DFT results

compound & symmetry & functional & volume [Å³ per atom] & measured \\
\hline
Ba$_3$As$_2$O$_8$ & R-3m, #166 & r2SCAN+rVV10 & 15.6 & volume 15.63 Å³/atom (diffraction) \\
MoCu$_2$Se$_4$ & I-42m, #121 & r2SCAN+rVV10 & 23.2 & - \\
columbite Ta$_2$CdO$_6$ & - & hybrid DFT (HSE06) & 12.2 & - \\
SrYAgS3 & C2/m & r2SCAN+rVV10 & 23.0 & - \\
AgBTeS & Cc, #9 & DFT (r2SCAN) & 19.8 & - \\
GaNiLa$_3$ & Pmc2$_1$, #26 & DFT (r2SCAN) & 27.1 & - \\
Ti$_2$SrRaO$_6$ & I4mm, #107 & r2SCAN+rVV10 & 12.7 & - \\
Ti$_2$PbSrO$_6$ & P4/mmm, #123 & DFT (r2SCAN) & 12.1 & - \\
YAl3O6 & C2/c & DFT (r2SCAN) & 10.7 & - \\
Ti$_3$CSe & Cmcm, #63 & DFT (r2SCAN) & 13.8 & - \\
CuY$_5$S$_4$ & C2/m, #12 & hybrid DFT (HSE06) & 21.4 & - \\
Fe12O13 & P-1 & r2SCAN+U & 10.4 & - \\
GaY$_3$Te$_2$ & C2/m, #12 & hybrid DFT (HSE06) & 28.4 & - \\
P & C2/m & HSE06+D3 & 23.0 & P (Cmce): volume 19.03 Å³/atom (293 K, diffraction) \\
CdSr$_2$As$_2$ & Cmc2$_1$, #36 & DFT (r2SCAN) & 29.0 & volume 28.52 Å³/atom (150 K, diffraction) \\
Ba5In4Te4S7 & Imm2 & r2SCAN+rVV10 & 31.6 & volume 31.43 Å³/atom (293 K, diffraction) \\